Simulation summary

ZnCdMg2Te4 [P3m1, trigonal] by PET-OMAD-S+D3(BJ) (machine-learned potential) => second-order elastic constant C44 10.45 GPa, ν (Hill average) 0.364, polycrystalline longitudinal sound velocity 3.478 km s⁻¹, transverse elastic wave velocity in the polycrystal 1.610 km s⁻¹, Θ_D (elastic) 171.9 K
Pt3FeTi2 [R-3m, rhombohedral] by MACE-MPA-0 (machine-learned potential) => second-order elastic constant C44 68.87 GPa, ν (Hill average) 0.302, polycrystalline longitudinal sound velocity 4.968 km s⁻¹, transverse elastic wave velocity in the polycrystal 2.645 km s⁻¹, Θ_D (elastic) 350.6 K
SiSn [P63mc, hexagonal] by DFT-PBE => second-order elastic constant C44 29.92 GPa, ν (Hill average) 0.228, Vickers hardness (empirical model) 5.591 GPa, polycrystalline longitudinal sound velocity 4.906 km s⁻¹, transverse elastic wave velocity in the polycrystal 2.913 km s⁻¹, Θ_D (elastic) 316.5 K
Be3CS [P3m1, trigonal] by PET-MAD-S 1.6+D3(BJ) (machine-learned potential) (remark: doubtful: it relaxed to a cell whose proportions differ from the given one's by over 8%) => second-order elastic constant C44 24.97 GPa
InSc3YN5 [R3m, rhombohedral] by PET-OMat-S (machine-learned potential) => second-order elastic constant C44 97.84 GPa
Fe7CoPtNi5 [P4mm] by EAM (force field) => second-order elastic constant C44 99.01 GPa, ν (Hill average) 0.353, polycrystalline longitudinal sound velocity 4.608 km s⁻¹, transverse elastic wave velocity in the polycrystal 2.194 km s⁻¹, Θ_D (elastic) 325.1 K
Pb3GeS4 [P4/mmm, tetragonal] by DFT (LDA) => second-order elastic constant C44 21.95 GPa, ν (Hill average) 0.261, polycrystalline longitudinal sound velocity 3.989 km s⁻¹, transverse elastic wave velocity in the polycrystal 2.269 km s⁻¹, Θ_D (elastic) 263.5 K
AlGa3N4 [P3m1, trigonal] by MACE-MPA-0 (machine-learned potential) => second-order elastic constant C44 85.57 GPa, ν (Hill average) 0.237, Vickers hardness (empirical model) 15.46 GPa, polycrystalline longitudinal sound velocity 7.485 km s⁻¹, transverse elastic wave velocity in the polycrystal 4.395 km s⁻¹, Θ_D (elastic) 643.7 K
Ir2RhMo [P3m1, trigonal] by SevenNet-0 (machine-learned potential) => second-order elastic constant C44 54.65 GPa, ν (Hill average) 0.407, polycrystalline longitudinal sound velocity 4.719 km s⁻¹, transverse elastic wave velocity in the polycrystal 1.865 km s⁻¹, Θ_D (elastic) 256.4 K
AlCuNiTi [P4mm, tetragonal] by EAM (force field) (remark: doubtful: it relaxed to a cell whose proportions differ from the given one's by over 8%) => second-order elastic constant C44 60.10 GPa, ν (Hill average) 0.328
Li2SbTaO6 [R3, rhombohedral] by MACE-MPA-0+D3(BJ) (machine-learned potential) => second-order elastic constant C44 20.75 GPa, ν (Hill average) 0.294, polycrystalline longitudinal sound velocity 4.673 km s⁻¹, transverse elastic wave velocity in the polycrystal 2.523 km s⁻¹, Θ_D (elastic) 374.9 K
HgZnSe2 [R3m] by DFT-PBE (remark: doubtful) => second-order elastic constant C44 16.85 GPa, ν (Hill average) 0.336, polycrystalline longitudinal sound velocity 3.330 km s⁻¹, transverse elastic wave velocity in the polycrystal 1.655 km s⁻¹, Θ_D (elastic) 184.3 K
MnTe2 [Pa-3], on the lattice of RuTe2 by DFT-PBE => second-order elastic constant C44 32.43 GPa, highest spin moment of any atom 2.874 μ_B, ν (Hill average) 0.030, polycrystalline longitudinal sound velocity 3.252 km s⁻¹, transverse elastic wave velocity in the polycrystal 2.264 km s⁻¹, Θ_D (elastic) 259.4 K [expt.: unstrained MnTe2 (Pa-3): ordered moment = 4.28 μB (for Mn, at 4 K)]
Cd4TeSe2S [P-42m, tetragonal] by Stillinger-Weber (force field) => second-order elastic constant C44 33.69 GPa, ν (Hill average) 0.263, polycrystalline longitudinal sound velocity 4.039 km s⁻¹, transverse elastic wave velocity in the polycrystal 2.291 km s⁻¹, Θ_D (elastic) 248.5 K
Ba2PbHf3O9 [P4/mmm] by MACE-MPA-0 (machine-learned potential) => second-order elastic constant C44 83.31 GPa, ν (Hill average) 0.265, polycrystalline longitudinal sound velocity 5.745 km s⁻¹, transverse elastic wave velocity in the polycrystal 3.248 km s⁻¹, Θ_D (elastic) 439.0 K
Ga7P3Sb4 [R3m, rhombohedral] by PET-OMat-S (machine-learned potential) => second-order elastic constant C44 28.69 GPa, ν (Hill average) 0.250, Vickers hardness (empirical model) 4.793 GPa, polycrystalline longitudinal sound velocity 4.417 km s⁻¹, transverse elastic wave velocity in the polycrystal 2.551 km s⁻¹, Θ_D (elastic) 284.7 K
HgBrI [P-4m2] by PET-OMAD-S+D3(BJ) (machine-learned potential) => second-order elastic constant C44 6.01 GPa
Ga3InSe3S [P3m1, trigonal] by PET-OMat-S+D3(BJ) (machine-learned potential) => second-order elastic constant C44 11.07 GPa, ν (Hill average) 0.245
Sn3Sb4 [P63/m, hexagonal] by DFT (LDA) => second-order elastic constant C44 1.18 GPa, ν (Hill average) 0.457, polycrystalline longitudinal sound velocity 1.984 km s⁻¹, transverse elastic wave velocity in the polycrystal 0.561 km s⁻¹, Θ_D (elastic) 57.21 K
Ni2Ru2SiGe [P3m1, trigonal] by PET-OMat-S (machine-learned potential) => second-order elastic constant C44 59.70 GPa, ν (Hill average) 0.377, polycrystalline longitudinal sound velocity 5.605 km s⁻¹, transverse elastic wave velocity in the polycrystal 2.491 km s⁻¹, Θ_D (elastic) 360.6 K
Cu3BeO4 [P3m1, trigonal] by SevenNet-l3i5 (machine-learned potential) => second-order elastic constant C44 12.76 GPa
B1 SrO by revPBE+D3(BJ) => second-order elastic constant C44 52.92 GPa [expt.: C44 = 56 GPa (NaCl type, single crystal, 298 K, adiabatic)]
Co5Pt3Ni2 [P4/mmm] by EAM (force field) => second-order elastic constant C44 101.1 GPa, ν (Hill average) 0.360, polycrystalline longitudinal sound velocity 4.505 km s⁻¹, transverse elastic wave velocity in the polycrystal 2.107 km s⁻¹, Θ_D (elastic) 307.5 K
Zr3Si3N8 [R3, rhombohedral] by PET-OMat-S+D3(BJ) (machine-learned potential) => second-order elastic constant C44 74.14 GPa